First-principles data

When BaLaNb$_{2}$O$_{3}$N$_{3}$ (space group P1) is calculated with HSE06, the volume is 14 Å³ per atom.
Measurements on MgAgAs (F-43m) find a volume of 20.25 Å³/atom (diffraction). When MgAgAs (space group F$\bar{4}$3m) is calculated with r2SCAN, the volume is 21 Å³ per atom.
We ran optB86b-vdW on Ti$_{2}$CH$_{2}$ (space group P$\bar{3}$m1) and found that its volume is 8 Å³ per atom.
We ran r2SCAN+U on Hf$_{3}$V$_{4}$O$_{16}$ (space group P$\bar{4}$m2) (non-spin-polarized) and found that its volume is 12 Å³ per atom.
Measurements on Gd2O3 (Ia-3) find a volume of 15.70 Å³/atom (diffraction). We ran r2SCAN on Gd$_{2}$O$_{3}$ (space group C2/m) and found that its volume is 14 Å³ per atom.
We ran vdW-DF-cx on Ca$_{2}$LaN$_{2}$ (space group R$\bar{3}$m) and found that its volume is 22 Å³ per atom.
We ran HSE06+D3 on In$_{2}$GeTe (space group I$\bar{4}$2d) and found that its volume is 31 Å³ per atom.
We ran r2SCAN+rVV10 on Ca$_{2}$HgSb$_{2}$ (space group Cmc2$_{1}$) and found that its volume is 29 Å³ per atom.
When Ca3NdCu2Al2O10 (space group P21, monoclinic) is calculated with r2SCAN, the volume is 12 Å³ per atom.
When KTa$_{2}$RuTe$_{3}$ (space group P2$_{1}$/m) is calculated with vdW-DF3-opt2, the volume is 26 Å³ per atom.
We ran r2SCAN+U on CaCuO$_{2}$ (space group Cmcm) and found that its volume is 12 Å³ per atom.
We ran r2SCAN on Sr$_{2}$Ti$_{2}$Ta$_{3}$Fe$_{4}$Sb$_{5}$S$_{2}$ (space group I$\bar{4}$m2) and found that its volume is 20 Å³ per atom.